Calculated properties

| Formula | Space group | System | Functional | Remark | Result | experiment |
|---|---|---|---|---|---|---|
| La$_2$O$_6$SnSr | R$\bar{3}$ | - | GGA-PBEsol | - | theoretical density 6.198 g/cm^3; nearest-neighbor distance averaged over all atoms 2.176 Å; lattice parameter a 6.107 Å; lattice constant c 14.43 Å; average of the 6 shortest interatomic distances from the Sr site 2.451 Å | - |
| AsGaOSi | P4/nmm | - | GGA-PBEsol | - | electronic DOS in a window of about ±0.2 eV centered on the Fermi energy 0.296 states/eV per atom | - |
| Na2CuTaS4 | I-42m | - | r²SCAN | without LO-TO splitting | top zone-centre optical mode 426 cm-1 | - |
| ZnAs | Pbca | -0.8% uniaxial strain along [010] | r²SCAN | - | lowest zone-center optical phonon frequency (negative if imaginary) 57.15 cm-1; mean phonon thermal conductivity κ$_{ph}$ at a temperature of 300 K 3.386 W m⁻¹ K⁻¹; orientation-averaged phonon thermal conductivity at 300 K for isotopically pure material 3.402 W m⁻¹ K⁻¹ | unstrained ZnAs (Pbca): thermal conductivity = 2 W/(m K) (295 K, total conductivity measured at 2-400 K) |
| LaNbO$_6$PbZn | R3 | - | GGA-PBEsol | - | atomic volume 12.9 Å3/atom | - |
| Ag$_4$AlInPt$_2$ | P$\bar{6}$m2 | - | HSE | without LO-TO splitting | top zone-centre optical mode 236 cm-1 | - |
| Li$_3$S$_4$Sb | P$\bar{4}$3m | biaxially strained by -0.5% in the (001) plane | GGA-PBEsol | doubtful | ⟨ε$_∞$⟩ 4.741; direction-averaged n(0) 2.177 | - |
| TeO3 | R-3c | -4.5% biaxial strain in the (11-20) plane, other dimensions held | r²SCAN0+SOC | - | theoretical lowest direct band-gap energy E$_{dir}$ 4.865 eV | - |
| AlHgISe | P3m1 | - | HSE | - | theoretical lowest direct band-gap energy E$_{dir}$ 1.816 eV | - |
| ordered NiSn$_{1.25}$Ge$_{0.75}$ | P$\bar{4}$3m | under uniaxial strain of +2.4% in the [001] direction, other dimensions fixed | PET-OMat-S (machine-learned potential) | - | total energy per atom referenced to zero strain 3.904 meV per atom; uniaxial stress (tension positive) 2.692 GPa | - |
| C$_3$SiTiV | P3m1 | under 1.5 GPa | PET-OMat-S (machine-learned potential) | without LO-TO splitting | top zone-centre optical mode 772 cm-1 | - |
| AgCuIr$_2$ | P4/mmm | - | r²SCAN+rVV10 | - | heat of formation 0.42 eV per atom | - |